Calculated properties

Task: estimate the r2SCAN+D4 result for trigonal BaCu2GeS4 (P3_121).
Answer: formation energy from the elements -0.97 eV atom⁻¹

Q: What does HSEsol give for inverse Heusler Fe2CoGa?
A: The average volume per atom is 11.9 Å^3/atom.
As measured, Fe2CoGa (Fm-3m) has a volume of 11.99 Å³/atom (diffraction).

Task: estimate the LAK result for scheelite-type BaWO4 (I41/a).
Answer: B_0 68 GPa
Experimentally, BaWO4 (I41/a) has a bulk modulus of 57 GPa.

Task: estimate the DFT (PBE) result for marcasite-type FeSe2 (Pnnm).
Answer: μ_spin(Fe) 0.00 μB